First-principles data

At the r2SCAN+D3(BJ) level, C26H10F4S4 (No. 14) (0.5 GPa) shows an average volume per atom of 10.9 Å3/atom. When C26H10F4S4 (P21/c) at ambient pressure is measured, the volume is 11.46 Å³/atom (113 K, diffraction).
At the PET-OMat-S (machine-learned potential) level, Ga3AlAsSb3 (No. 156) ((0001) in-plane biaxial strain of -1%) shows a strain-induced change in total energy of 2.109 meV/atom and a mean in-plane stress σ∥ (positive = tensile) of -1.188 GPa.
At the r2SCAN level, FeCo9Ni2 (P3m1) shows a lowest optical-branch frequency at the BZ center (negative for an imaginary mode) of 15.43 1/cm.
According to WC, the indium aluminum arsenide InAlAs2 (No. 156) (remark: doubtful: it includes the strain energy of another functional's geometry) has a formation energy per atom of -0.30 eV/atom.